Computed values

crystal & symmetry & method & theoretical E$_{gap}$ [eV] & measured \\
\hline
vacancy-ordered double perovskite cesium zirconium chloride & - & DD-r2SCANH with spin-orbit coupling & 6.89 & Cs2ZrCl6 (Fm-3m): optical gap = 4.77 eV (nanostructure, UV-visible absorption onset) \\
PbMoO4 & P4/nbm & HSE06 & 3.03 & - \\
manganese disulfide & Pnnm & r2SCAN+rVV10 & 0.00 & MnS2 (Pa-3): band gap = 2.0 eV (approximate value quoted from Zhou et al.) \\
K2MgV4O12 & P213 & r2SCAN & 2.20 & - \\
ordered Na$_{0.5}$Li$_{0.5}$N$_3$ & P-1 & DD-r2SCANH & 7.34 & - \\
Na3H3TeSe2 & P3m1 & HSE06 & 2.94 & - \\
InSCl & R3m & HSE06 & 3.38 & - \\
Ga$_2$BAs$_3$O$_{12}$ & C2 & DD-RSH-CAM with spin-orbit coupling & 8.88 & - \\
LaCdSbO & P4/nmm & HSE06 & 1.33 & - \\
thallium niobate & Fd-3m & HSE06 & 1.07 & - \\
RbUO$_3$Cl & P2$_1$/m & HSE06 & 3.81 & - \\
lead titanate & R3m & HSE06 & 3.55 & - \\
K2PdH8F12 & P-1 & r2SCAN+rVV10 & 2.02 & - \\
Sn$_3$IrPO$_4$ & R3 & PBE & 0.97 & - \\
CsAgCl$_2$ & Cmcm & HSE06+D3 & 3.81 & optical gap = 4.38 eV (powder, indirect, microcrystals grown with NaCl additive (Na/Ag = 0.5), Tauc plot) \\
cadmium silicon phosphide chalcopyrite & - & G0W0 with spin-orbit coupling & 2.17 & band gap = 2.1 eV (single crystal) \\